DFT results

crystal & space group & case & measured & method & remark & result \\
\hline
AuCd & Pm-3m & on the lattice of AuZn & - & PBEsol & - & electronic density of states near the Fermi level (within about 0.2 eV) 0.219 states/eV per atom; ⟨v$_{F}$⟩ 15.58 10⁵ m/s; elastic stiffness c11 291.3 GPa; elastic stiffness c12 293.4 GPa; elastic stiffness c44 127.0 GPa \\
HfMo$_{2}$N$_{3}$ & C2/m, #12 & (010)-plane biaxial strain: +1.6% & - & PET-MAD-S 1.6 (machine-learned potential) & - & volume 10.9 Å³/atom \\
Rb$_{4}$Pd$_{3}$Ni$_{3}$S$_{8}$ & C2, #5 & under biaxial strain of +2% in the (001) plane, other dimensions fixed & - & r2SCAN+rVV10 & doubtful & hole effective mass m$_{h}$* harmonically averaged over directions 2.623 mₑ \\
hexagonal indium nitride & - & - & C12 104 GPa (298 K); InN (P63mc): C11 225 GPa (film, grazing-incidence inelastic x-ray scattering), C13 108 GPa (film, grazing-incidence inelastic x-ray scattering), C33 265 GPa (film, grazing-incidence inelastic x-ray scattering) & PBEsol & doubtful & VRH shear modulus G 51.72 GPa; Hill-averaged Young's modulus 137.6 GPa; elastic stiffness c11 210.7 GPa; elastic stiffness c12 110.1 GPa; elastic stiffness c13 88.02 GPa; elastic stiffness c33 222.0 GPa \\
Ca$_{2}$ZrTiO$_{6}$ & Fm$\bar{3}$m, #225 & - & - & PBEsol & - & calculated band-gap energy 2.45 eV \\
molybdenum mononitride & P6$_{3}$/mmc, #194 & - & - & LDA & - & electronic density of states near the Fermi level (within about 0.2 eV) 0.380 states/eV per atom \\
Pb$_{2}$HfTiS$_{6}$ & Pmm2, #25 & pressure: 6 GPa & - & r²SCAN & - & hole effective mass m$_{h}$* harmonically averaged over directions 0.621 mₑ \\
hcp aluminum & P6$_{3}$/mmc, #194 & (0001)-plane biaxial strain: +1% & unstrained Al (Fm-3m): volume 16.41 Å³/atom (diffraction) & r²SCAN & - & volume 16.1 Å³/atom \\
Si$_{7}$C & P$\bar{4}$3m, #215 & +1% strain applied along the [001] axis & - & LAK & - & electronic density of states near the Fermi level (within about 0.2 eV) 0.010 states/eV per atom \\
YB6 & Pm-3m & - & Debye temperature 570 K (diffraction, x-ray) & AM05 & doubtful & VRH shear modulus G 79.77 GPa; elastic stiffness c44 33.93 GPa; Poisson's ratio (Hill) 0.304; longitudinal acoustic velocity (polycrystalline average) 8.673 km/s; transverse elastic wave velocity in the polycrystal 4.601 km/s; Debye temperature (elastic) 718.3 K \\
H2CoO2 & P-3m1 & -0.5% biaxial strain in the (0001) plane & - & r²SCAN & - & spin polarization near E$_{F}$ -100 %; maximum site-projected spin moment 2.704 μ_B \\
Sr$_{2}$ZrTiO$_{6}$ & P4/mmm, #123 & P4/mmm atomic arrangement with 67% mixed pairs & - & PBE & doubtful: it includes the strain energy of another functional's geometry & energy relative to the ordered Fm$\bar{3}$m structure 14.22 meV per atom \\
YRe$_{2}$SiC & Cmcm, #63 & shear strain of +1.2% between the [010] and [001] directions & - & PBEsol & - & nearest-neighbor distance averaged over all atoms 2.195 Å; smallest first-neighbour distance of yttrium 2.699 Å; longest Y–neighbour distance in the first coordination sphere 2.707 Å \\
Ti$_{7}$Nb$_{2}$ & P$\bar{6}$m2, #187 & +1.6% strain applied along the [0001] axis & - & PBE & - & volume 17.5 Å³/atom \\
TeMo$_{3}$O$_{12}$ & Pm, #6 & - & - & rVV10 & - & mean Te-site bond distance (CN = 5) 1.965 Å \\
Cu$_{2}$MnTiTe$_{4}$ & I$\bar{4}$2m, #121 & pressure: 4 GPa & - & PBE & - & calculated band-gap energy 0.00 eV \\
Ba2YTaO6 & Fm-3m & - & - & PBEsol & without LO-TO splitting & highest phonon wavenumber at q = 0 (without LO–TO splitting) 825 1/cm \\
TaWCo$_{4}$ & F$\bar{4}$3m, #216 & - & - & r²SCAN & doubtful: it includes the strain energy of another functional's geometry & heat of formation -0.02 eV/atom \\
Pb3ZrTi2O9 & Pm & - & - & MACE-MPA-0 (machine-learned potential) & - & volume 14.8 Å³/atom \\
OsSbSe & P2$_{1}$/c, #14 & (001)-plane biaxial strain: +0.8% & - & CHGNet 0.3.0 (machine-learned potential) & - & volume 20.5 Å³/atom \\
NdLaCo$_{10}$ & Pmmm, #47 & (100)-plane biaxial strain: -0.5% & - & PBE & - & maximum site-projected spin moment 2.671 μ_B; elastic strain energy 14.09 meV per atom; mean in-plane normal stress in the tension-positive convention -0.798 GPa \\
Ti$_{2}$PdNiSi$_{2}$ & P2$_{1}$/m, #11 & - & - & PET-OMat-S (machine-learned potential) & - & K$_{0}$ 165 GPa \\
Al3SbAs2 & P3m1 & - & - & PBE & - & heat of formation -0.34 eV/atom \\
HfWTi$_{2}$O$_{8}$ & Pmmm, #47 & under biaxial strain of +2.4% in the (001) plane, other dimensions fixed & - & PBEsol & - & nearest-neighbor distance averaged over all atoms 2.018 Å; smallest first-neighbour distance of tungsten 1.989 Å; longest W–neighbour distance in the first coordination sphere 2.016 Å \\